Computed values

(0 1 0) La3LuO6 surface (Cm), 3.8 Å thick film / HSE06 / ionization potential 5.00 eV
Li3Bi (trilithium bismuthide) (P6_3/mmc), (10-10) face, 8.3 Å thick film / PBEsol (remark: doubtful: the gap is so narrow that the bands may be crossed or inverted) / computed energy gap 0.03 eV [expt.: bulk Li3Bi (Fm-3m): band gap 0.7 eV (thermal gap)]
rhombohedral chromic bromide / rev-vdW-DF2 / maximum atom-resolved spin moment 2.905 μB [expt.: ordered moment 2.83 μB (rhombohedral BiI3 type, for Cr, polarized neutron diffraction)]
AgAl5 (C2/m) / MACE-MPA-0 (machine-learned potential) / lowest optical-branch frequency at the BZ center (negative for an imaginary mode) 68.77 cm^-1
Ca8Bi3SbO2 (Amm2) / r2SCAN / formation energy from the elements -1.77 eV atom⁻¹
(1 0 0) GeN2OSi surface (P2_1), 14.4 Å thick film / PBEsol / CBM depth below vacuum 3.90 eV
GeSiCSn (R3m), N substituting for C, 1 in 7 / r2SCAN / near-Fermi-level density of states (DOS, window half-width ≈ 0.4 eV) 0.107 states/eV per atom
(10-10) L11 CuNi surface, 4.3 Å thick film / MEAM (force field) / E_surf 1.58 J m⁻²
Si2N2O (disilicon dinitride oxide) (Cmc2_1), (0 1 0) face, 5.5 Å thick film / LDA (remark: doubtful: it includes the strain energy of another functional's geometry) / E_surf 2.33 J m⁻²
Hf2Se6Zr (P-31m), two-dimensional crystal, layer count 1 / r2SCAN+D3(BJ)-ATM / ionization potential 5.93 eV
GeSi2N4 (P21/m), C substituting for N (site 2 of 4), 1 in 16 / HSE06@PBE / computed largest energy gap near the Fermi level 2.889 eV / computed HOMO-LUMO gap 2.020 eV / net spin magnetic moment per cell 1 μB / maximum atom-resolved spin moment 0.222 μB
InGaN2 (I-42d), Cd substituting for Ga, 1 in 8 / PBEsol / substitution energy E_sub 3.53 eV
Al5GaS3Se9Tl6 (P31m) / MACE-MPA-0 (machine-learned potential) (remark: doubtful: it includes the strain energy of another functional's geometry) / formation energy from the elements -0.37 eV atom⁻¹
AlIr2Si2 (P-3m1), Cu_Ir defect, 16.7% Cu doping / PBEsol / near-Fermi-level density of states (DOS, window half-width ≈ 0.4 eV) 0.152 states/eV per atom
LaTaO4 (lanthanum orthotantalate) (C2/m) / revPBE / computed E_g^dir 4.293 eV
In3AlGa2N6 (Cm) / PET-MAD-S 1.6+D3(BJ) (machine-learned potential) / formation energy from the elements -0.54 eV atom⁻¹
(0001) Nb3Te4 surface (P6_3/m), 7.2 Å thick film / SevenNet-l3i5 (machine-learned potential) / E_surf 0.58 J m⁻²
HNaO4Te (P2_1/c) / PBE / formation energy from the elements -1.10 eV atom⁻¹
Hf2S6Ti (C2/m), two-dimensional crystal, layer count 1 / LDA / CBM depth below vacuum 5.82 eV
S2Se4Sn3 (R3), two-dimensional crystal, 2 ML / LDA (remark: doubtful) / CBM depth below vacuum 5.91 eV
orthorhombic PtSi (Pnma), (010) surface, 5.5 Å film / AM05 / electron work function 4.75 eV [expt.: PtSi (Pnma): work function 4.97 eV]
SnTe2 (tin ditelluride) (Pa-3), (0 0 1) face, 14.9 Å thick film / PBEsol / mean distance to the closest neighbouring atom 2.826 Å / z_max − z_min of the slab's atomic positions 12.54 Å / minimum atomic pair distance r_min 2.752 Å
W4Se5S3 (Cm), neutral S-on-W antisite (site 4 of 4), 24-atom cell / HSE03 / computed largest energy gap near the Fermi level 0.386 eV / computed HOMO-LUMO gap 0.143 eV
FeGa2Pt (P4/mmm) / PW91 (remark: doubtful) / near-Fermi-level density of states (DOS, window half-width ≈ 0.2 eV) 0.316 states/eV per atom
SSeSn (P3m1), two-dimensional crystal, layer count 1 / PBE+D3(BJ) / cleavage energy 0.34 J m⁻²
ordered Cd0.5Hg0.5Se (P3m1) / PW91 (remark: doubtful: it includes the strain energy of another functional's geometry) / formation energy from the elements -0.46 eV atom⁻¹
(0 1 0) orthorhombic CoMnSi surface (Pnma), 5.4 Å thick film / PBEsol / mean distance to the closest neighbouring atom 2.301 Å / z_max − z_min of the slab's atomic positions 3.839 Å / minimum atomic pair distance r_min 2.205 Å
CuSn4 (Ccce), (110) surface, 5.6 Å film / PBE / near-Fermi-level density of states (DOS, window half-width ≈ 0.2 eV) 0.410 states/eV per atom
MnS (Fm-3m), (001) surface, 9.9 Å film / LDA (VWN) (remark: not the ground state; doubtful: it includes the strain energy of another functional's geometry) / E_surf 0.68 J m⁻²
LiNaS4Y2 (C2/m) / PBEsol / static dielectric constant κ 17.2
CdGeO3 (cadmium metagermanate) (R-3c), (11-20) face, 10.6 Å thick film / HSE06@PBE (remark: doubtful: the cells may differ in a second way, such as a distortion that only some of them made, so their differences needn't come from the stated change) / ionization potential 7.41 eV
Hf3N8Si3 (R3), neutral H_i defect, 28-atom cell, μ_i = μ_i(pure element) / PBE (remark: doubtful: it includes the strain energy of another functional's geometry) / ΔE_f 1.49 eV